Simulation summary

PBE0@PBE run on rhombohedral Bi2LiNaF12 [R-3m, no. 166] finished: calculated electronic band gap = 5.45 eV
GW (G0W0@PBE) run on α-PtO2 [P-3m1, no. 164], +2.4% biaxial strain in the (0001) plane finished: calculated electronic band gap = 2.21 eV; vs measured: PtO2 (P-3m1): band gap = 1.3 eV (film, optical)
DFT-PBE run on hexagonal HfN [P6_3/mmc, no. 194], -1.6% uniaxial strain along [0001] finished: calculated electronic band gap = 0.00 eV; vs measured: unstrained HfN (Fm-3m): band gap = 0 eV (a metal, no gap)
DFT-PBEsol run on trigonal Hg2Cd4SeTe5 [P3m1, no. 156], -1.2% biaxial strain in the (0001) plane finished: calculated electronic band gap = 0.00 eV
HSE06@PBE run on antifluorite Be2C, -0.75% uniaxial strain along [111] finished: calculated electronic band gap = 1.90 eV
WC run on NbNi2In [P4/mmm] finished: calculated electronic band gap = 0.00 eV
DFT-PBE run on orthorhombic ordered Sn0.5Si0.5O2 [Cmmm, no. 65], +2% biaxial strain in the (010) plane finished: calculated electronic band gap = 1.41 eV
GW (G0W0@PBE) run on trigonal HgCd2F6 [P-3m1, no. 164], +3% biaxial strain in the (0001) plane finished: calculated electronic band gap = 3.96 eV
PBE+SOC run on MoSeTe, freestanding sheet, +2.4% biaxial strain in its plane finished: calculated electronic band gap = 1.06 eV
DFT-r2SCAN run on tetragonal VLiF4 [I4_1/a, no. 88], no spin finished: calculated electronic band gap = 0.00 eV
DFT-r2SCAN run on hexagonal ordered Sn0.5Ge0.5 [P6_3mc, no. 186], -1.2% uniaxial strain along [0001] finished: calculated electronic band gap = 0.00 eV
DFT-PBE run on trigonal Zn3Cd2MgSe6 [P31m, no. 157] finished: calculated electronic band gap = 1.25 eV